r2SCAN0 run on 3C-carborundum in #216 finished: modulus of elasticity in shear (isotropic) = 213 GPa, polycrystalline elastic modulus E = 493 GPa, isotropic Poisson ratio ν = 0.159, elastic stiffness constant C11 = 435 GPa, elastic stiffness constant C12 = 144 GPa, elastic stiffness constant C13 = 144 GPa; vs experimental value: shear modulus 192 GPa (zinc blende (3C, beta), quoted earlier experiment), Young's modulus 414 GPa (polycrystal, chemically vapor-deposited), Poisson's ratio 0.14 (3C (β)), C11 395 GPa (3C, single crystal), C12 142 GPa (zinc blende (3C, beta), quoted earlier experiment)
vdW-DF2 run on α-LiAlSi₂O₆ finished: modulus of elasticity in shear (isotropic) = 71.1 GPa, polycrystalline elastic modulus E = 180 GPa, isotropic Poisson ratio ν = 0.265, elastic stiffness constant C11 = 201 GPa, elastic stiffness constant C12 = 76.8 GPa, elastic stiffness constant C13 = 98.4 GPa; vs experimental value: shear modulus 72 GPa (spodumene, single crystal, 298 K, isotropic aggregate value), Poisson's ratio 0.26 (spodumene, isotropic Voigt-Reuss-Hill average from single-crystal elastic constants); LiAlSi2O6 (keatite type, P41212): Young's modulus 118 GPa (ceramic)
AM05 run on orthorhombic beryllium silicon nitride in #33 finished: modulus of elasticity in shear (isotropic) = 173 GPa, polycrystalline elastic modulus E = 414 GPa, isotropic Poisson ratio ν = 0.195, elastic stiffness constant C11 = 496 GPa, elastic stiffness constant C12 = 124 GPa, elastic stiffness constant C13 = 82.1 GPa
revPBE+D3 run on TaV₂ Laves phase in #227 finished: modulus of elasticity in shear (isotropic) = 44.2 GPa, polycrystalline elastic modulus E = 124 GPa, isotropic Poisson ratio ν = 0.405, elastic stiffness constant C11 = 289 GPa, elastic stiffness constant C12 = 182 GPa, elastic stiffness constant C13 = 182 GPa; vs experimental value: shear modulus 47.8 GPa (10 K, resonant ultrasound spectroscopy), Poisson's ratio 0.375 (300 K, resonant ultrasound spectroscopy); TaV2 (alloy, Im-3m): Young's modulus 143.8 GPa (295 K, resonant ultrasound spectroscopy)
optB86b-vdW run on Ti2CS in P63/mmc finished: modulus of elasticity in shear (isotropic) = 139 GPa, polycrystalline elastic modulus E = 335 GPa, isotropic Poisson ratio ν = 0.203, elastic stiffness constant C11 = 344 GPa, elastic stiffness constant C12 = 102 GPa, elastic stiffness constant C13 = 109 GPa; vs experimental value: shear modulus 125 GPa (hexagonal 211 MAX phase, ceramic, 300 K, ultrasonic echo-pulse), Young's modulus 292 GPa (hexagonal MAX phase, polycrystal, 298 K, sound velocities), Poisson's ratio 0.16 (211 MAX phase)
rVV10 run on α-zirconium in #194 finished: modulus of elasticity in shear (isotropic) = 35.5 GPa, polycrystalline elastic modulus E = 94.8 GPa, isotropic Poisson ratio ν = 0.335, elastic stiffness constant C11 = 148 GPa, elastic stiffness constant C12 = 66.3 GPa, elastic stiffness constant C13 = 66.6 GPa; vs experimental value: shear modulus 34.5 GPa (hcp), Young's modulus 96.5 GPa (298 K), Poisson's ratio 0.323 (298 K, ultrasonic sound velocities), C11 143.4 GPa (single crystal, ultrasonic), C12 72.8 GPa (single crystal, ultrasonic), C13 65 GPa
SCAN run on rutile germanium oxide in #136 finished: modulus of elasticity in shear (isotropic) = 147 GPa, polycrystalline elastic modulus E = 367 GPa, isotropic Poisson ratio ν = 0.249, elastic stiffness constant C11 = 319 GPa, elastic stiffness constant C12 = 178 GPa, elastic stiffness constant C13 = 173 GPa; vs experimental value: shear modulus 150.8 GPa (rutile structure, 298 K, isotropic average), Young's modulus 378 GPa (tetragonal), Poisson's ratio 0.26 (tetragonal), C11 337.2 GPa (single crystal, ultrasonics), C12 188.2 GPa (rutile structure, 298 K), C13 187.4 GPa (rutile structure, 298 K)
vdW-DF3-opt2 run on monoclinic ZrO2 in P21/c finished: modulus of elasticity in shear (isotropic) = 89.3 GPa, polycrystalline elastic modulus E = 228 GPa, isotropic Poisson ratio ν = 0.275, elastic stiffness constant C11 = 292 GPa, elastic stiffness constant C12 = 164 GPa, elastic stiffness constant C13 = 76.1 GPa; vs experimental value: shear modulus 97 GPa (monoclinic, polycrystal, extrapolated to zero porosity), Young's modulus 240 GPa (monoclinic, ceramic), Poisson's ratio 0.3 (monoclinic, ceramic)
revTPSS run on AuIn2 in Fm-3m finished: modulus of elasticity in shear (isotropic) = 21.6 GPa, polycrystalline elastic modulus E = 58.8 GPa, isotropic Poisson ratio ν = 0.363, elastic stiffness constant C11 = 95.6 GPa, elastic stiffness constant C12 = 59.8 GPa, elastic stiffness constant C13 = 59.8 GPa
PBE run on η-TiNi3 in P63/mmc finished: modulus of elasticity in shear (isotropic) = 98.6 GPa, polycrystalline elastic modulus E = 253 GPa, isotropic Poisson ratio ν = 0.282, elastic stiffness constant C11 = 336 GPa, elastic stiffness constant C12 = 132 GPa, elastic stiffness constant C13 = 110 GPa
PBE run on CaZn₂ in #74 finished: modulus of elasticity in shear (isotropic) = 23.6 GPa, polycrystalline elastic modulus E = 60.1 GPa, isotropic Poisson ratio ν = 0.274, elastic stiffness constant C11 = 99.8 GPa, elastic stiffness constant C12 = 14.1 GPa, elastic stiffness constant C13 = 33.3 GPa
PBE+D3 run on zircon gadolinium orthovanadate finished: modulus of elasticity in shear (isotropic) = 45.3 GPa, polycrystalline elastic modulus E = 122 GPa, isotropic Poisson ratio ν = 0.341, elastic stiffness constant C11 = 231 GPa, elastic stiffness constant C12 = 44.4 GPa, elastic stiffness constant C13 = 81.4 GPa
r2SCAN run on half-Heusler zirconium nickel stannide in #216 finished: modulus of elasticity in shear (isotropic) = 81.0 GPa, polycrystalline elastic modulus E = 202 GPa, isotropic Poisson ratio ν = 0.245, elastic stiffness constant C11 = 257 GPa, elastic stiffness constant C12 = 69.5 GPa, elastic stiffness constant C13 = 69.5 GPa; vs experimental value: shear modulus 75.1 GPa (half-Heusler, isotropic polycrystal, printed as c44, RUS), Young's modulus 241.1 GPa (half-Heusler, polycrystal, hot-pressed, nanoindentation), Poisson's ratio 0.262 (half-Heusler, polycrystal, RUS)
HSEsol run on KNbO₃ (potassium niobium oxide) in #221 finished: modulus of elasticity in shear (isotropic) = 134 GPa, polycrystalline elastic modulus E = 332 GPa, isotropic Poisson ratio ν = 0.240, elastic stiffness constant C11 = 463 GPa, elastic stiffness constant C12 = 87.4 GPa, elastic stiffness constant C13 = 87.4 GPa; vs experimental value: C11 255 GPa (cubic, high-temperature cubic phase), C12 80 GPa (cubic perovskite)
PBEsol run on Ni₂Si (dinickel silicide) in #62 finished: modulus of elasticity in shear (isotropic) = 70.5 GPa, polycrystalline elastic modulus E = 191 GPa, isotropic Poisson ratio ν = 0.355, elastic stiffness constant C11 = 269 GPa, elastic stiffness constant C12 = 164 GPa, elastic stiffness constant C13 = 159 GPa; vs experimental value: Young's modulus 160.88 GPa
HSE06+D3 run on KPb₂Cl₅ (potassium lead chloride) in #14 (remark: it relaxed far from the starting structure) finished: modulus of elasticity in shear (isotropic) = 13.3 GPa, polycrystalline elastic modulus E = 34.5 GPa, isotropic Poisson ratio ν = 0.294, elastic stiffness constant C11 = 48.2 GPa, elastic stiffness constant C12 = 21.8 GPa, elastic stiffness constant C13 = 22.5 GPa; vs experimental value: shear modulus 14.3 GPa (monoclinic, G66 component), Young's modulus 29.9 GPa (E1, approximate)
revPBE+D3 run on gamma-cuprous bromide finished: modulus of elasticity in shear (isotropic) = 8.56 GPa, polycrystalline elastic modulus E = 24.4 GPa, isotropic Poisson ratio ν = 0.422, elastic stiffness constant C11 = 57.7 GPa, elastic stiffness constant C12 = 48.9 GPa, elastic stiffness constant C13 = 48.9 GPa; vs experimental value: C11 43.5 GPa, C12 34.9 GPa
PBE0 run on rock-salt lithium iodide finished: modulus of elasticity in shear (isotropic) = 13.1 GPa, polycrystalline elastic modulus E = 32.4 GPa, isotropic Poisson ratio ν = 0.234, elastic stiffness constant C11 = 34.4 GPa, elastic stiffness constant C12 = 13.3 GPa, elastic stiffness constant C13 = 13.3 GPa; vs experimental value: shear modulus 10.89 GPa (rock salt, single crystal, 295 K, Hill average of single-crystal constants, ultrasonic pulse), Young's modulus 27.45 GPa (NaCl structure, polycrystal, 298 K, Voigt-Reuss-Hill average of single-crystal constants, from single-crystal elastic constants), Poisson's ratio 0.262 (NaCl structure, polycrystal, 298 K, Voigt-Reuss-Hill average of single-crystal constants, from single-crystal elastic constants), C11 28.5 GPa (rock salt, single crystal), C12 14 GPa (rock salt, single crystal)
MS2 run on cubic indium sesquioxide finished: modulus of elasticity in shear (isotropic) = 60.4 GPa, polycrystalline elastic modulus E = 161 GPa, isotropic Poisson ratio ν = 0.335, elastic stiffness constant C11 = 242 GPa, elastic stiffness constant C12 = 122 GPa, elastic stiffness constant C13 = 122 GPa; vs experimental value: In2O3 (phase not stated): Young's modulus 160.03 GPa (film, 298 K, crystallised by plasma bombardment at -800 V bias, on glass, 30 nm indentation depth, nanoindentation)
LDA run on HoVO4 in I41/amd finished: modulus of elasticity in shear (isotropic) = 56.3 GPa, polycrystalline elastic modulus E = 151 GPa, isotropic Poisson ratio ν = 0.342, elastic stiffness constant C11 = 292 GPa, elastic stiffness constant C12 = 61.2 GPa, elastic stiffness constant C13 = 98.1 GPa; vs experimental value: C11 246.4 GPa
PBE0 run on beta-HfB₂O₅ finished: modulus of elasticity in shear (isotropic) = 148 GPa, polycrystalline elastic modulus E = 368 GPa, isotropic Poisson ratio ν = 0.245, elastic stiffness constant C11 = 422 GPa, elastic stiffness constant C12 = 147 GPa, elastic stiffness constant C13 = 110 GPa
r2SCAN+D3 run on CsCl-type TmCd in #221 finished: modulus of elasticity in shear (isotropic) = 34.2 GPa, polycrystalline elastic modulus E = 88.1 GPa, isotropic Poisson ratio ν = 0.289, elastic stiffness constant C11 = 92.3 GPa, elastic stiffness constant C12 = 58.4 GPa, elastic stiffness constant C13 = 58.4 GPa
optB86b-vdW run on rutile SnO2 in P42/mnm finished: modulus of elasticity in shear (isotropic) = 86.1 GPa, polycrystalline elastic modulus E = 224 GPa, isotropic Poisson ratio ν = 0.299, elastic stiffness constant C11 = 223 GPa, elastic stiffness constant C12 = 159 GPa, elastic stiffness constant C13 = 137 GPa; vs experimental value: shear modulus 101.7 GPa, Young's modulus 263 GPa (298 K), Poisson's ratio 0.291 (polycrystal, 293 K), C11 261.7 GPa (single crystal), C12 177.2 GPa (cassiterite (rutile structure), 298 K), C13 156 GPa (single crystal, ultrasonic pulse superposition)
r2SCANh run on α-trimagnesium dibismuthide finished: modulus of elasticity in shear (isotropic) = 16.8 GPa, polycrystalline elastic modulus E = 44.4 GPa, isotropic Poisson ratio ν = 0.324, elastic stiffness constant C11 = 72.3 GPa, elastic stiffness constant C12 = 36.0 GPa, elastic stiffness constant C13 = 20.4 GPa; vs experimental value: shear modulus 13.4 GPa (resonant ultrasound spectroscopy), Young's modulus 36 GPa (by resonant ultrasound spectroscopy)